Simulation summary

| Formula | Symmetry | System | Method | Remark | Result | lab value |
|---|---|---|---|---|---|---|
| MnMo7 | P4/mmm, tetragonal | (100)-plane biaxial strain: +1.6% | SevenNet-l3i5 (machine-learned potential) | - | atomic volume 15.7 Å³ per atom | - |
| Ru2Co2Cu2AlGa | P4mm, tetragonal | - | HSE06 | - | computed bandgap 0.00 eV | - |
| GeSi2O6 | C222, orthorhombic | (001)-plane biaxial strain: -0.8% | rigid-ion Morse (force field) | - | E_strain 0.782 meV atom⁻¹; average in-plane normal stress (+ tensile, − compressive) -1.057 GPa | - |
| Sr2CrTaO6 | P4/mcc | - | PBEsol+U | not the ground state | maximum spin magnetic moment on a single atom 2.767 Bohr magnetons | - |
| MoSi3C4 | Pmm2, orthorhombic | Pm ordering | vdW-DF2 | doubtful: it includes the strain energy of another functional's geometry | configurational energy (Pmm2 ordering taken as zero) -0.018 meV atom⁻¹ | - |
| TiC | P63/mmc, hexagonal | 6 GPa | GFN1-xTB (tight binding) | - | atomic volume 10.2 Å³ per atom | TiC (Fm-3m) at ambient pressure: volume = 10.13 Å³/atom (diffraction) |
| Ba4SSe3 | Cmmm | - | PET-OMAD-S (machine-learned potential) | - | arithmetic mean of the Voigt and Reuss shear moduli 21.20 GPa; isotropic Young's modulus in the Voigt–Reuss–Hill (VRH) scheme 54.00 GPa; Voigt-Reuss-Hill Poisson ratio ν_VRH 0.274; longitudinal wave velocity of the polycrystalline aggregate 3.714 km s⁻¹; aggregate shear-wave velocity V_S 2.074 km s⁻¹; Debye temperature from elastic constants 211.2 K | - |
| ScFeC2 | Amm2, orthorhombic | (001)-plane biaxial strain: -0.8% | r2SCAN | doubtful | atomic volume 10.5 Å³ per atom | - |
| RuCo3Si8 | Cmmm, orthorhombic | 12 GPa | PBEsol | - | atomic volume 12.4 Å³ per atom | - |
| Zr3Ni2Si3Ge | Cm, monoclinic | - | r2SCAN-L | - | DOS within ~0.2 eV of E_F 0.383 states/eV per atom | - |
| Ni2Cu3 | Immm | +2% biaxial strain in the (100) plane, other dimensions held | AM05 | doubtful | spin polarisation of the electronic states near the Fermi level -27.75 % | - |
| KCd2Hg2As3 | R-3m, rhombohedral | - | PET-MAD-S 1.6 (machine-learned potential) | - | atomic volume 27.1 Å³ per atom | - |
| Ti4IrNi3 | R-3m, rhombohedral | (0001)-plane biaxial strain: +0.8% | HSE06 | - | DOS within ~0.2 eV of E_F 0.785 states/eV per atom; E_strain 1.411 meV atom⁻¹; average in-plane normal stress (+ tensile, − compressive) 1.640 GPa | - |
| La2YBiO4Te2 | Amm2 | -1% uniaxial strain along [010] | MACE-MPA-0 (machine-learned potential) | - | atomic volume 21.1 Å³ per atom | - |
| HfClI3 | P63mc, hexagonal | using the TiClI3 cell parameters | r2SCANh | - | computed E_g (direct) 3.978 eV | - |
| TaPt6Ga | P4/mmm | - | PET-MAD-S 1.6 (machine-learned potential) | - | lowest optical phonon frequency at Γ (imaginary shown as negative) 79.16 cm⁻¹ | - |